Computed values

## AgNCO (P21/m), at 3 GPa
r2SCAN+D3(BJ) results
remark: doubtful
hole mass (harmonic mean over directions): 1.549 m_e

## C8H18N2Te4 (C2/m), under 2 GPa pressure
revTPSS results
hole mass (harmonic mean over directions): 2.109 m_e

## Al2Si2O7 (Fd-3m)
LDA results
hole mass (harmonic mean over directions): 1.400 m_e

## Cs3Na6SbAs2O12 (I222)
r2SCAN results
remark: doubtful
hole mass (harmonic mean over directions): 2.280 m_e

## CuMnO2 (P-1), [100] axis strained uniaxially by -1%
PBEsol results
hole mass (harmonic mean over directions): 1.573 m_e
largest spin moment on one atom: 3.466 μB
energy relative to the unstrained cell: 0.728 meV/atom
uniaxial stress, positive in tension: -1.892 GPa
experimental value: unstrained CuMnO2 (triclinic, magnetically ordered, P-1): ordered moment = 3.05 μB (powder, for Mn, earlier neutron diffraction)

## Zn2SSe (P3m1)
PBEsol+SOC results
hole mass (harmonic mean over directions): 0.302 m_e

## Pb3CdS2Se2 (R-3m)
r2SCAN results
hole mass (harmonic mean over directions): 0.338 m_e

## PbMnZnF6 (P312)
PBEsol results
remark: doubtful
hole mass (harmonic mean over directions): 5.091 m_e